We ran r2SCAN+rVV10 on monoclinic tetrabromomethane (space group C2/c, No. 15) (under an applied pressure of 8 GPa) and found that its computed E_gap is 2.4 eV.
When rhombohedral MgCd₂Zn₄Te₇ (space group R3m, No. 160) ((0001) in-plane biaxial strain of -0.75%) is calculated with r2SCAN meta-GGA, the volume is 31 Å³/atom.
When CrVO4-type PVO4 (space group Cmcm) (spins up-down-up-down) is calculated with PBEsol+U, the highest spin magnetic moment among all atomic sites is 1.897 Bohr magnetons and the total energy difference ΔE relative to the FM-initialised state is -14.97 meV per V atom. Measurements on PVO4 (Cmcm) find an ordered moment of 0.8 μB (for V, 2 K, neutron powder diffraction).
When orthorhombic BAlN₂ (space group Pca2₁, No. 29) is calculated with r2SCAN meta-GGA, the hole effective mass mh* harmonically averaged over directions is 0.636 m₀.
When tetragonal Pr₂Zr₂O₅S₂ (space group I4/mmm, No. 139) (under an applied pressure of 2.5 GPa) is calculated with PET-OMat-S+D3(BJ) (machine-learned potential), the volume is 17 Å³/atom.
We ran DFT (PBEsol) on orthorhombic VSe (vanadium(II) selenide) (space group Pnma, No. 62) and found that its DOS within ~0.4 eV of EF is 0.896 states/eV per atom.
We ran PET-OMat-S (machine-learned potential) on tetragonal BaAgGa₃ (space group I4mm, No. 107) and found that its elastic stiffness c44 is 27.03 GPa, its VRH Poisson's ratio is 0.277, its polycrystalline longitudinal sound velocity is 3.425 km s⁻¹, its isotropic aggregate VS is 1.904 km s⁻¹ and its θD from elastic constants is 219.2 K.
When monoclinic C₄O₂Te₄ (space group P2₁/c, No. 14) is calculated with TASK, the hole effective mass mh* harmonically averaged over directions is 1.550 m₀.
When Ca2Pt2In (space group C2/c) (+1% biaxial strain in the (100) plane) is calculated with r2SCAN meta-GGA, the volume is 23 Å³/atom.
When monoclinic TaMo₂W₃Al₂ (space group C2, No. 5) is calculated with r2SCAN+rVV10, the computed E_gap is 0.0 eV.
When trigonal In₅GaP₆ (space group P3m1, No. 156) ((0001) in-plane biaxial strain of +2%) is calculated with DFT (PBEsol), the volume is 25 Å³/atom.
We ran DFT-LDA on a free-standing 2D crystal of Ga₄TeSeS₂ (uniaxially strained by +0.75% along a shortest lattice vector) (remark: doubtful) and found that its E_vac − E_CBM is 4.3 eV.